DFT results

Be3O4Sr (P-62c) by r2SCAN+rVV10 -> D_calc 3.67 g/cc, energy above the lowest-energy combination of other phases -4 meV/atom, atomization energy per atom 6.16 eV per atom
antiferroelectric MgO6Pb2W by r2SCAN -> mean atomic volume 13 Å³ per atom; vs experimental value: volume = 12.90 Å³/atom (diffraction)
Si: silicon with 1 B and 1 F added, and 3 Si removed, in charge state −1, structure 16afdf by r2SCAN -> relative energy (starting structure = 0) -0.89 eV
Tl8Sm7InSe16 (C2/m) by r2SCAN+rVV10 -> D_calc 7.17 g/cc, energy above the lowest-energy combination of other phases 16 meV/atom
Bi4O9Sm2 (Ibam), non-spin-polarized by r2SCAN -> mean atomic volume 17 Å³ per atom
WSe2, doped with 10^18 cm⁻³ As, grown at 1000 °C with anion share 0.1 by our DFT code (r2SCAN) (remark: an upper limit) -> compensating charge density (log10 of the value in cm⁻³) 12
Th3In5Po2 (I4/mmm) by r2SCAN -> formation energy per atom -0.7 eV per atom
BAs grown at 900 °C (anion share 0.1) with Be at a doping level of 10^18.75 cm⁻³ by VASP (PBEsol) -> log10 hole carrier concentration (cm-3) 18.75, decimal logarithm of the solubility in atoms per cubic centimetre 19.87, solute supersaturation Δμ -0.467 eV
Al8Ba3 (I4/mmm) by PBE -> mean atomic volume 27 Å³ per atom
As2O6Pb (P63/mcm) by DD-r2SCANH with spin-orbit coupling -> bandgap difference (lowest direct − fundamental, DD-r2SCANH) 0.32 eV
LaCuPb (F-43m) by r2SCAN -> calculated band-gap energy 0.0 eV
AlGe2Ru2 (P4/mmm) by r2SCAN -> formation energy per atom -0.4 eV per atom
Ag2Br4Hg (Fd-3m), ion: Ag, by: vacancy, directions: 3 by r2SCAN+rVV10 (on a learned potential's structures, which DFT didn't relax again where its forces were small, with any size correction from that potential's own relaxations) -> silver vacancy migration energy for three-dimensional diffusion 0.18 eV
GaP grown at 710 °C (anion share 0.5) with Zn at a doping level of 10^17.24 cm⁻³ by HSE (33% exact exchange) defect energies in mass action (remark: an upper limit) -> compensating charge density (log10 of the value in cm⁻³) 12
Sc3IrGa3Si2 (P-62m) by r2SCAN -> formation energy per atom -0.8 eV per atom
H/Si3/Br under 1.5% compressive strain with a hole density of 8×10¹² cm⁻² by our DFT code (LDA, rigid bands) -> Stark contribution to the band-gap shift -56 meV
I2Sc2Si (R-3m) by optB86b-vdW -> formation energy per atom -1.1 eV per atom
Ge/Ge interface containing As–Ga pairs (ε = +2.1%) by VASP (PBE) (remark: positive if it keeps its carrier in the second material) -> VBO -0.377 eV, CBM offset 0.377 eV
HRb (Pm-3m) by r2SCAN -> mean atomic volume 23 Å³ per atom; vs experimental value: HRb (Fm-3m): volume = 27.50 Å³/atom (diffraction)
4H-CSi (P63mc) by PBEsol's bands and phonons, by Fröhlich's formula -> Fröhlich parameter max(α_e, α_h) 0.5
CaHRaSb (P4/nmm) by r2SCAN -> mean atomic volume 29 Å³ per atom
NOPa (P4/nmm) by r2SCAN+D4 -> D_calc 11.02 g/cc, energy above the lowest-energy combination of other phases -188 meV/atom
L12 HfPt3 (Pm-3m), no spin by r2SCAN -> formation energy per atom -1.2 eV per atom; vs experimental value: HfPt3 (P63/mmc): formation enthalpy = -513 kJ/mol (298 K)
7 µm thick silicon with 1.5 × 10¹⁵ cm⁻³ background doping and Te–Ga centers by PBE plus HSE06's difference at one k-point, with HSE06 band edges -> VBM-referenced energy of the first level 1.00 eV, E_C − E_T of the last level 0.154 eV